- GaCrO3 (R3c): r2SCAN+U largest atomic magnetic moment 2.47 Bohr magnetons, saturation magnetisation μ_0M_s 0.72 T, ferromagnetic stabilization energy relative to the lowest competing magnetic order 6 meV per magnetic atom
- KCoVO4 (I-4): r2SCAN+U largest atomic magnetic moment 2.48 Bohr magnetons, saturation magnetisation μ_0M_s 0.00 T, ferromagnetic stabilization energy relative to the lowest competing magnetic order -4 meV per magnetic atom
- YFe4P2 (P42/mnm): r²SCAN largest atomic magnetic moment 2.70 Bohr magnetons, saturation magnetisation μ_0M_s 1.24 T, abs(P(EF)) 67 %, ferromagnetic stabilization energy relative to the lowest competing magnetic order 45 meV per magnetic atom
- BaCuO2 (Cmcm): r²SCAN largest atomic magnetic moment 0.47 Bohr magnetons, saturation magnetisation μ_0M_s 0.00 T, ferromagnetic stabilization energy relative to the lowest competing magnetic order -71.7 meV per magnetic atom
- Ba12Cr10O25(BO3)2 (P-6m2): r2SCAN+U (remark: the magnetic order is undecided) largest atomic magnetic moment 2.33 Bohr magnetons, saturation magnetisation μ_0M_s 0.01 T, abs(P(EF)) 24 %, ferromagnetic stabilization energy relative to the lowest competing magnetic order -83 meV per magnetic atom
- Na3ScMoO5 (C2/m): r²SCAN largest atomic magnetic moment 1.03 Bohr magnetons, saturation magnetisation μ_0M_s 0.00 T, ferromagnetic stabilization energy relative to the lowest competing magnetic order -22 meV per magnetic atom
- BaMnCl6 (R-3): GGA-PBE largest atomic magnetic moment 2.73 Bohr magnetons, saturation magnetisation μ_0M_s 0.00 T, ferromagnetic stabilization energy relative to the lowest competing magnetic order -0.9 meV per magnetic atom
- α-MnO2: r2SCAN+U largest atomic magnetic moment 2.59 Bohr magnetons, saturation magnetisation μ_0M_s 0.00 T, ferromagnetic stabilization energy relative to the lowest competing magnetic order -21 meV per magnetic atom [measured: MnO2 (rutile, P42/mnm): ordered moment = 2.34 μB (for Mn, neutron scattering)]